formula, space group, system, functional, remark, result, observed
tungsten, -, -, DFT (PBEsol), -, density of states within about 0.4 eV of the Fermi level 0.493 states/eV per atom; shear modulus (Hill average) 156.9 GPa; Young's modulus (Hill average) 405.6 GPa; elastic constant C11 547.6 GPa; elastic constant C12 215.7 GPa; elastic constant C44 151.1 GPa, "shear modulus = 151.4 GPa (single crystal, 298 K, same in all directions), Young's modulus = 407 GPa (bcc, 298 K), C11 = 501 GPa (bcc), C12 = 198 GPa (cubic, single crystal, 293 K), C44 = 151.4 GPa (single crystal)"
zinc blende aluminum phosphide, -, -, DFT (PBEsol), -, bulk modulus 87 GPa, bulk modulus = 95 GPa
TiAgCuAl, P4mm, -, r2SCAN meta-GGA, -, formation energy -0.16 eV per atom, -
zinc telluride, -, -, DFT (PBEsol), -, longitudinal speed of sound in a polycrystal 3.811 km/s; transverse speed of sound in a polycrystal 2.059 km/s; elastic Debye temperature 225.4 K, "longitudinal speed of sound = 3.8 km/s (298 K), Debye temperature = 225 K (cubic, single crystal)"
SrGaSnH, P3m1, -, MACE-MPA-0 (machine-learned potential), without LO-TO splitting, highest zone-center phonon 1131 cm⁻¹, -
AlB2-type tantalum diboride, P6/mmm, P = 9 GPa, DFT (PBEsol), -, elastic constant C13 240.3 GPa; elastic constant C33 537.0 GPa; elastic constant C44 252.9 GPa; Poisson's ratio (Hill average) 0.229; longitudinal speed of sound in a polycrystal 7.253 km/s; transverse speed of sound in a polycrystal 4.300 km/s, -
2H-MoSSe, P63mc, "+2% equibiaxial strain in (0001), other strain components zero", GFN1-xTB (tight binding), doubtful: it relaxed to a cell whose proportions differ from the given one's by over 8%, theoretical band gap 0.84 eV, "MoSSe (P3m1): band gap = 1.96 eV (film, 1 layer, 13 K, scanning tunnelling spectroscopy)"
Al2PSb, P3m1, -, DFT (PBE), -, theoretical smallest direct gap 0.236 eV, -
MoSi2-type Hf2Cu, I4/mmm, -, DFT (PBE), -, volume 18.9 Å³ per atom, volume = 18.64 Å³/atom (diffraction)
LuPtSb, F-43m, keeping the LuNiSb lattice, DFT-LDA, -, theoretical smallest direct gap 1.349 eV, -
delafossite CuGaO2, R-3m, "+3.6% uniaxial strain along [0001], other dimensions held", HSEsol, -, theoretical band gap 2.11 eV, "unstrained CuGaO2 (R-3m): band gap = 2.55 eV (powder, optical absorption)"
AlBNAs, R3m, -3% uniaxial strain along [0001], PBE+rVV10L, -, theoretical band gap 0.42 eV, -
CrV3, Fm-3m, -, SCAN, doubtful, energy of mixing from V and Cr in the Im-3m structure -25.78 meV/atom, -
chalcopyrite lithium gallium selenide, -, -, DFT-LDA, -, bulk modulus 43 GPa, -
hexagonal-diamond germanium, P63/mmc, -, r2SCAN meta-GGA, -, lattice constant a 3.998 Å; lattice constant c 6.602 Å; density 5.279 g/cm³; mean distance to the nearest neighbour 2.453 Å, "Ge (P63/mmc): a = 3.986, c = 6.577 Å (nanostructure, synchrotron X-ray diffraction); Ge (diamond, Fd-3m): density = 5.32 g/cm³ (298 K)"
silicon carbide, P-6m2, -, PBEsol on HSE06 bands + SOC, -, "hole mobility at 300 K (in the basal plane) 78.45 cm²/(V s); hole mobility at 300 K (along c) 33.37 cm²/(V s); hole mobility at 300 K (in the strained plane, on average) 78.45 cm²/(V s); hole mobility at 300 K (normal to the strained plane) 33.37 cm²/(V s)", "SiC (4H, P63mc): hole mobility = 120 cm²/(V s) (in the basal plane, 298 K), hole mobility = 120 cm²/(V s) (along c, 298 K); SiC (6H, P63mc): hole mobility = 40 cm²/(V s) (300 K, drift mobility)"